{"formula": "LaPt4Ag", "sg": "P-6m2", "xc": "DFT (r2SCAN)", "density of states within about 0.2 eV of the Fermi level [states/eV per atom]": 0.602, "Drude plasma energy (mean over directions) [eV]": 3.400, "Drude plasma energy (in the basal plane) [eV]": 3.287, "Drude plasma energy (along c) [eV]": 3.614, "resistivity times mean free path, ρλ (mean over directions) [10⁻¹⁶ Ω m²]": 18.70, "resistivity times mean free path, ρλ (in the basal plane) [10⁻¹⁶ Ω m²]": 19.95}
{"formula": "LaNiAs", "sg": "I41md, #109", "case": "lattice parameters set to LaPtAs values", "xc": "r²SCAN+rVV10", "density of states within about 0.2 eV of the Fermi level [states/eV per atom]": 0.496}
{"formula": "FeGeO3", "sg": "Pmma", "case": "on the lattice of CuGeO3", "xc": "r²SCAN+rVV10", "remark": "doubtful: two programs disagree under rVV10", "density of states within about 0.2 eV of the Fermi level [states/eV per atom]": 0.116}
{"formula": "TiIn3", "sg": "I4/mmm, #139", "xc": "optB86b-vdW", "density of states within about 0.2 eV of the Fermi level [states/eV per atom]": 0.539, "mean Fermi velocity [10⁵ m/s]": 4.247}
{"formula": "ordered La3As1.5P0.5", "sg": "Cm, #8", "case": "under uniaxial strain of +1.5% in the [100] direction", "xc": "r²SCAN+SOC", "density of states within about 0.2 eV of the Fermi level [states/eV per atom]": 0.739, "energy relative to the unstrained cell [meV/atom]": 1.092, "uniaxial stress, positive in tension [GPa]": 0.632}
{"formula": "SrCuO2", "sg": "Cmcm", "xc": "r²SCAN+D3(BJ)", "density of states within about 0.2 eV of the Fermi level [states/eV per atom]": 0.167}
{"formula": "ZrV2C2", "sg": "R-3m, #166", "xc": "r²SCAN+SOC", "density of states within about 0.2 eV of the Fermi level [states/eV per atom]": 0.386}
{"formula": "Tb2O2S", "sg": "P-3m1, #164", "xc": "HISS", "density of states within about 0.2 eV of the Fermi level [states/eV per atom]": 1.539, "spin polarisation near the Fermi level [%]": -100, "largest spin moment on one atom [μB]": 5.914, "observed": "ordered moment = 7.2 μB (single crystal, for Tb, 4.2 K, single-crystal neutron diffraction)"}
{"formula": "V3Cu", "sg": "Cmmm", "case": "at 5 GPa", "xc": "HSEsol", "density of states within about 0.2 eV of the Fermi level [states/eV per atom]": 0.610, "mean Fermi velocity [10⁵ m/s]": 4.546}
{"formula": "L12 TiPd3", "sg": "Pm-3m", "case": "+0.75% biaxial strain in the (111) plane", "xc": "DFT (r2SCAN)", "remark": "doubtful: the average over energy may be far from the value at the Fermi level itself, and can even change the other way", "density of states within about 0.2 eV of the Fermi level [states/eV per atom]": 0.526}
{"formula": "RbLiHgF6", "sg": "P312, #149", "case": "lattice parameters set to KLiHgF6 values", "xc": "DFT (LDA)", "density of states within about 0.2 eV of the Fermi level [states/eV per atom]": 1.000}
{"formula": "Sr2CaInN3", "sg": "P4/mmm, #123", "xc": "hybrid DFT (HSE06)", "density of states within about 0.2 eV of the Fermi level [states/eV per atom]": 0.141}
{"formula": "LaCuAs2", "sg": "R-3m, #166", "case": "lattice parameters set to LaIrAs2 values", "xc": "TM", "density of states within about 0.2 eV of the Fermi level [states/eV per atom]": 0.774, "mean Fermi velocity [10⁵ m/s]": 4.851}
{"formula": "Ta2Ti3Ir", "sg": "R-3m, #166", "xc": "DFT (LDA)", "density of states within about 0.2 eV of the Fermi level [states/eV per atom]": 0.928}
{"formula": "C40 NbSi2", "sg": "P6422", "xc": "DFT (PBEsol)", "density of states within about 0.2 eV of the Fermi level [states/eV per atom]": 0.391}
{"formula": "Sc2Zr2Ag", "sg": "I4/mmm, #139", "xc": "TM", "density of states within about 0.2 eV of the Fermi level [states/eV per atom]": 1.266}
{"formula": "IrRh2Pt", "sg": "I-4m2, #119", "xc": "hybrid DFT (HSE06)", "density of states within about 0.2 eV of the Fermi level [states/eV per atom]": 0.936, "mean Fermi velocity [10⁵ m/s]": 5.343}
{"formula": "Ag4Cu", "sg": "I4/mmm, #139", "xc": "optB88-vdW", "density of states within about 0.2 eV of the Fermi level [states/eV per atom]": 0.276}
{"formula": "Y2LiSb4", "sg": "P-4m2, #115", "case": "lattice parameters set to Y2ZnSb4 values", "xc": "DFT (r2SCAN)", "density of states within about 0.2 eV of the Fermi level [states/eV per atom]": 0.355}
{"formula": "Zr2Zn3Si", "sg": "Pmm2", "xc": "HSE12s", "density of states within about 0.2 eV of the Fermi level [states/eV per atom]": 0.399}
{"formula": "SrCaPt2Zn", "sg": "Imm2, #44", "xc": "hybrid DFT (HSE06)", "density of states within about 0.2 eV of the Fermi level [states/eV per atom]": 0.363}
{"formula": "HfMo2SiC4", "sg": "P3m1, #156", "xc": "hybrid DFT (HSE06)", "density of states within about 0.2 eV of the Fermi level [states/eV per atom]": 0.255, "shear modulus (Hill average) [GPa]": 76.84, "Young's modulus (Hill average) [GPa]": 205.7, "elastic constant C11 [GPa]": 356.6, "elastic constant C12 [GPa]": 222.3, "elastic constant C13 [GPa]": 113.6}
{"formula": "Hf2S3Te", "sg": "P3m1", "xc": "HSE06+D3(BJ)", "density of states within about 0.2 eV of the Fermi level [states/eV per atom]": 0.162, "shear modulus (Hill average) [GPa]": 29.70, "Young's modulus (Hill average) [GPa]": 71.84, "elastic constant C11 [GPa]": 126.8, "elastic constant C12 [GPa]": 21.44, "elastic constant C13 [GPa]": 12.21}
{"formula": "BaMg2Cu2", "sg": "I4/mmm, #139", "case": "under uniaxial strain of -1.5% in the [001] direction", "xc": "r²SCAN+SOC", "density of states within about 0.2 eV of the Fermi level [states/eV per atom]": 0.548, "uniaxial stress, positive in tension [GPa]": -0.462}